When BeAlSiO4(OH) (P21/c) is measured, the volume is 8.67 Å³/atom (diffraction). According to revPBE+D3, BeAlSiO$_4$(OH) (space group P2$_1$/c) has a volume per atom of 8.7 Å³ per atom.

In the lab, YOs2 (P63/mmc) shows a formation enthalpy of -74.4 kJ/mol (powder, direct synthesis calorimetry at 1473 K). At the revTPSS level, C14 YOs$_2$ shows a formation energy per atom of -0.23 eV atom⁻¹.

As measured, SnP2S6 (R3) has a band gap of 2.3 eV (layered rhombohedral R3, single crystal, UV-Vis-NIR transmission). At the G₀W₀@r2SCAN level, SnP$_2$S$_6$ (space group R3) (on the r2SCAN+rVV10 structure) shows a theoretical band gap of 2.44 eV.

According to vdW-DF2, palmierite-type barium orthovanadate (remark: without LO-TO splitting) has a top zone-centre optical mode of 815 cm⁻¹.